At the HSE level, Ca3Ga4O9 (Cmm2) shows a calculated smallest direct band-gap energy Eg,dir of 4.43 eV and a calculated Eg (with SOC) of 4.43 eV.

At the r²SCAN+D4 level, gallium telluride (R3m, #160) shows an a-axis lattice thermal conductivity at 300 K (r2SCAN, phonon BTE) of 18.53 W/m·K, a κph(300 K) parallel to b from the Peierls–Boltzmann equation at the r²SCAN level of 18.53 W/m·K, a lattice thermal conductivity along the c axis at 300 K (BTE, r2SCAN) of 1.38 W/m·K, a r2SCAN BTE 4ph share of heat-carrying phonon scattering at T = 300 K of 12.2 %, a phonon mean free path at 50% cumulative lattice thermal conductivity at 300 K (BTE, r2SCAN) of 117.8 nm and a κL (avg., isotopically pure, 300 K, r2SCAN-BTE) of 13.43 W/m·K. Measurements on GaTe (C2/m) find a thermal conductivity of 8 W/(m K) (single crystal, 300 K, laser flash).

At the r²SCAN level, Cu2MgSiTe4 (I-42m, #121) (temperature: 300, grain: 20) shows a r2SCAN Boltzmann-transport lattice thermal conductivity κl along the best-conducting direction at 300 K of 6.59 W/m·K, a κL (avg., isotopically pure, 300 K, r2SCAN-BTE) of 6.27 W/m·K, a r2SCAN BTE 4ph share of heat-carrying phonon scattering at T = 300 K of 16.8 %, a phonon mean free path at 50% cumulative lattice thermal conductivity at 300 K (BTE, r2SCAN) of 114.8 nm, an a-axis lattice thermal conductivity at 300 K (r2SCAN, phonon BTE) of 6.59 W/m·K and a κph(300 K) parallel to b from the Peierls–Boltzmann equation at the r²SCAN level of 6.59 W/m·K.

At the r²SCAN+rVV10 level, SrAs (P-62m, #189) shows a magnetic moment of 0.00 μB/atom.

At the r²SCAN level, Ba4Zr3TiO12 (P4/mmm, #123) shows an incompressibility of 166 GPa.

According to r²SCAN+rVV10, Tb5SbTe5 (C2/m, #12) (remark: 4f moments left out) has a magnetic moment of 0.00 μB/atom.

According to r²SCAN, orthorhombic zinc germanium nitride has a ρ_calc of 6.07 g/cc, a formation energy ΔEcp relative to the most competing phases of -229 meV/atom and a cohesive energy of 4.07 eV per atom.

At the r²SCAN+rVV10 level, the (001) RaY2O2 surface (I4/mmm, #139) shows a surface energy per unit area of 0.58 J/m2.